Computed values

Crystal	Space group	Case	Theory	Remark	Result	lab value
theta-alumina	No. 12	(100) facet, thickness t = 11.4 Å	PBE+D3(BJ)	-	calculated smallest direct gap 4.703 eV	bulk Al2O3 (α (sapphire), R-3c): band gap = 8.8 eV
GaS (gallium(II) sulfide)	No. 166	sheet, 1-layer-thick film	r2SCAN+D3(BJ)	-	electron affinity 3.61 eV	-
monoclinic sodium hydroxide	No. 11	(010) facet, thickness t = 5.1 Å	HSE06@PBE	-	ionization potential 5.64 eV	-
HfZrO4 (HZO)	No. 7	N replacing O (N_O) (site 4 of 4), site fraction 1/16	PBEsol	-	lattice constant a 5.128 Å; lattice constant b 5.196 Å; lattice constant c 5.256 Å; mean distance from the doped site to its 3 nearest neighbours 2.125 Å; change in volume per atom 0.359 %	-
Ce2NAs	No. 166	-	PET-OMat-S (machine-learned potential)	-	elastic constant C44 66.19 GPa; Poisson's ratio (Hill average) 0.285; longitudinal speed of sound in a polycrystal 4.665 km/s; transverse speed of sound in a polycrystal 2.559 km/s; elastic Debye temperature 309.6 K	-
CsFe2As2 (cesium iron arsenide)	No. 139	-	PBEsol	-	lattice constant a 3.710 Å; lattice constant c 15.17 Å; density 6.275 g/cm³; mean distance to the nearest neighbour 2.562 Å; shortest distance between two atoms 2.312 Å	a = 3.902, c = 15.14 Å (tetragonal ThCr2Si2 type, single crystal, 300 K, four-circle X-ray diffraction)
B6N3AsP2	No. 157	-	LDA	-	volume 8.8 Å³ per atom	-
CuZnO2	Pmma	(110) surface, 5.9 Å film	PBEsol	-	work function 4.98 eV	-
half-Heusler MnAuSb	-	Co replacing Mn (Co_Mn), dopant: Co, 25%	revPBE	not the ground state	density of states within about 0.4 eV of the Fermi level 0.653 states/eV per atom; spin polarisation near the Fermi level -53.26 %; net spin moment of the cell 15.96 μB; largest spin moment on one atom 4.084 μB	-
ThCr2Si2-type KNi2Se2	-	-	LDA	-	density of states within about 0.4 eV of the Fermi level 1.150 states/eV per atom	-
Mg3Sn	P63/mmc	(0001) surface, 7.7 Å film	r²SCAN	-	mean distance to the nearest neighbour 3.133 Å; distance between the film's outermost nuclei 5.207 Å; shortest distance between two atoms 3.127 Å	-
La3TiAl2O9 (lanthanum titanium aluminum oxide)	No. 164	-	PBE	-	volume 11.5 Å³ per atom	-